Calculated properties

RbLiCuAs (space group P21/m), +1% biaxial strain in the (001) plane by r²SCAN => computed band gap 0.72 eV
gamma-selenium dioxide (space group Pmc21, #26), strained +1.8% in shear between [001] and [100] by rev-vdW-DF2 => hole mass (harmonic mean over directions) 2.769 m_e, energy relative to the unstrained cell 0.105 meV/atom, shear stress 0.134 GPa
tantalum (space group Pm-3n, #223) by r²SCAN => volume 18.5 Å³ per atom [experimental value: Ta (P-421m): volume 18.44 Å³/atom (295 K, diffraction)]
VAg8 (space group I4/mmm) by rSCAN => net magnetic moment 0.39 μB per atom
SrRuTeO6 (space group P312, #149), -0.75% (0001) biaxial strain by HSE => largest spin moment on one atom 1.331 μB, energy relative to the unstrained cell 1.521 meV/atom, mean in-plane stress, positive in tension -2.329 GPa
Ti2Co2Cu2InAl (space group P-4m2) by GGA-PBEsol => computed band gap 0.00 eV
C8H32B6CrO2 (space group P21/c), at 3 GPa by rVV10 (remark: not the ground state; doubtful: the cell isn't fully relaxed) => net magnetic moment 0.04 μB per atom
Au3Ni4 (space group C2/m, #12), lattice parameters set to Rh3Ni4 values by r²SCAN => mean distance to the nearest neighbour 2.478 Å, mean distance from the Au site to its 12 nearest neighbours 2.579 Å
LiBiO2 (space group P21/m, #11) by rev-vdW-DF2 => mean distance from the Li site to its 2 nearest neighbours 1.894 Å
Ga5AlSb3As3 (space group P3m1) by N12-SX => computed band gap 0.31 eV
VIr4Ge3 (space group I4/mmm) by PET-OMat-S (machine-learned potential) => lowest optical phonon at the zone centre (negative if imaginary) -37.25 cm⁻¹
C22H18B2 (space group P21/c, #14) by HSE06+D3 (remark: doubtful) => mean electron effective mass 3.62 electron masses
Mo4N3 (space group I4/mmm, #139), lattice parameters set to Ti4N3 values by PBEsol+DMFT => largest lasting moment of a d shell in the paramagnet 0.200 μB, largest instantaneous moment of a d shell 1.726 μB, mass enhancement of the quasiparticles 1.188
Ta4Al2CN (space group P-31m) by GGA-PBEsol => density of states within about 0.4 eV of the Fermi level 0.377 states/eV per atom, energy relative to the P-3m1 order 1.758 meV/atom
NiRuGe2 (space group P21/m, #11) by GGA-PBEsol (remark: without LO-TO splitting) => highest zone-center phonon frequency 281 cm⁻¹
Al3B2As5 (space group Imm2, #44) by r²SCAN => mean electron effective mass 0.31 electron masses
FeCu (space group P4/mmm, #123) by r2SCAN-L => volume 11.9 Å³ per atom
AgZrPO5 (space group C2/c, #15) by GGA-PBEsol => formation energy -2.37 eV per atom
Zn3InBiSe6 (space group R3, #146) by HSE => computed smallest direct gap 2.364 eV
Hf4RuRh (space group P4/mmm) by WC => formation energy -0.56 eV per atom
α-titanium (space group P63/mmc, #194), +1% (11-20) biaxial strain by GGA-PBEsol => density of states within about 0.2 eV of the Fermi level 1.160 states/eV per atom, mean Fermi velocity 2.525 10⁵ m/s, energy relative to the unstrained cell 1.616 meV/atom, mean in-plane stress, positive in tension 1.897 GPa
Bi4As2Te3 (space group P-3m1, #164) by rVV10 => elastic constant C44 29.13 GPa, Poisson's ratio (Hill average) 0.245
LaAg3O4 (space group Pm-3n, #223) by HSE => density of states within about 0.4 eV of the Fermi level 0.279 states/eV per atom
Ag3MnF7 (space group Cm, #8) by GGA-PBEsol => largest spin moment on one atom 2.481 μB
Ti3NbSiC2 (space group Cmcm, #63) by WC => density of states within about 0.4 eV of the Fermi level 0.428 states/eV per atom
ordered In0.375Ga0.625As (space group R3m, #160) by SevenNet-0 (machine-learned potential) => volume 26.0 Å³ per atom
Ir2PbB2 (space group I4/mmm, #139), lattice parameters set to Ir2GaB2 values by GGA-PBEsol => computed band gap 0.00 eV
MoAu3 (space group I4/mmm, #139) by GGA-PBEsol => formation energy 0.32 eV per atom
CuCr2SnO6 (space group R3, #146) by r²SCAN => density of states within about 0.2 eV of the Fermi level 0.534 states/eV per atom, spin polarisation near the Fermi level 100 %, largest spin moment on one atom 2.878 μB
CsAuSe2 (space group P4/mbm, #127), under 1.5 GPa pressure by r²SCAN => volume 31.0 Å³ per atom
Cu2HgSiSeS2Te (space group Cm, #8) by r²SCAN => shear modulus (Hill average) 24.38 GPa, Young's modulus (Hill average) 64.87 GPa, Poisson's ratio (Hill average) 0.331, longitudinal speed of sound in a polycrystal 4.053 km/s, transverse speed of sound in a polycrystal 2.039 km/s
Sc3InAlN5 (space group R3m, #160) by LDA => mean electron effective mass 0.44 electron masses